Computed values

In experiments on GeAs (C2/m), the band gap is 0.8 eV (monoclinic layered, single crystal, 77 K, scanning tunnelling spectroscopy). Within HSE06, monoclinic germanium monoarsenide is found to have a calculated band gap of 0.95 eV.
Within PBEsol, dicobalt nitride in Cmmm is found to have a calculated band gap of 0.00 eV.
BeH5B in I2_12_12_1 was studied in HSE06, where its calculated band gap equals 6.89 eV.
Al12O17 in P6_3/mmc was studied in HSE06, where its calculated band gap equals 4.47 eV.